orthorhombic Cl2 Cr1 [Pnnm]; vdW-DF3-opt2; lattice constant a 5.829 Å; lattice constant b 6.518 Å; lattice constant c 3.403 Å; vs measured: a = 5.974, b = 6.624, c = 3.488 Å (diffraction, on the paper's own axes)
CuFeS2 [I-42d], on the r2SCAN structure; r2SCAN0; calculated least direct gap 2.73 eV; vs measured: CuFeS2 (I-42d): smallest direct gap = 0.76 eV (film, spectroscopic ellipsometry)
orthorhombic Fe1 O3 Tm1 [Pnma]; r2SCAN0 (remark: 4f moments left out); spin moment of Fe 4.05 μB
mullite-type BiMn2O5; RPBE; volume 12.2 Å³ per atom; vs measured: volume = 11.59 Å³/atom (diffraction)
wolframite-type MgWO4 [P2/c]; DFT (PBE) (remark: without LO-TO splitting); highest zone-center phonon 883 cm⁻¹; vs measured: highest zone-centre phonon = 916.8 cm⁻¹ (wolframite, 298 K, highest Raman-active mode, Ag; infrared modes not listed, Raman spectroscopy)
Bi4Si3O12 [I-43d]; revTPSS; elastic constant C33 138 GPa; elastic constant C44 50.6 GPa; elastic constant C66 50.6 GPa
cubic Co1 Pt3 [Pm-3m]; r2SCAN+D4; bulk modulus 250 GPa
YCl3 [C2/m]; vdW-DF-cx; calculated least direct gap 4.70 eV
rhombohedral As2 Li1 Sn2 [R-3m]; r2SCAN+D4; volume 23.3 Å³ per atom
orthorhombic Ba1 S5 Sn2 [Pccn]; rev-vdW-DF2; formation energy -0.93 eV per atom
monoclinic Cl5 K1 Pb2 [P21/c]; revPBE; isotropic shear modulus 4.21 GPa; isotropic Young's modulus 10.6 GPa; isotropic Poisson's ratio 0.261; elastic constant C11 6.1 GPa; elastic constant C12 3.8 GPa; elastic constant C13 6.4 GPa; vs measured: shear modulus = 11 GPa (G44, approximate), Young's modulus = 27 GPa (single crystal, E3, along axis 3, approximate)
orthorhombic Cd1 Cs1 Se3 Tb1 [Cmcm]; r2SCAN0; lattice constant a 4.278 Å; lattice constant b 16.099 Å; lattice constant c 11.171 Å; vs measured: a = 4.261, b = 15.832, c = 11.11 Å (153 K, diffraction, on the paper's own axes)
chalcopyrite AgInSe2; hybrid DFT (HSE06); calculated least direct gap 0.97 eV; vs measured: band gap = 1.24 eV (chalcopyrite)
Ni3S2 [R32]; OFR2; longitudinal speed of sound 6.03 km/s; transverse speed of sound 3.17 km/s; Debye temperature 447 K
α-Li2O; HSE06+D3; isotropic shear modulus 87.8 GPa; isotropic Young's modulus 204 GPa; isotropic Poisson's ratio 0.164; elastic constant C11 242 GPa; elastic constant C12 31.3 GPa; elastic constant C13 31.3 GPa; vs measured: Young's modulus = 140 GPa (ceramic), C11 = 202 GPa (300 K, inelastic neutron scattering), C12 = 25 GPa
geikielite (MgTiO3) [R-3]; hybrid DFT (HSE06); calculated band gap 5.39 eV; vs measured: band gap = 3.7 eV (geikielite)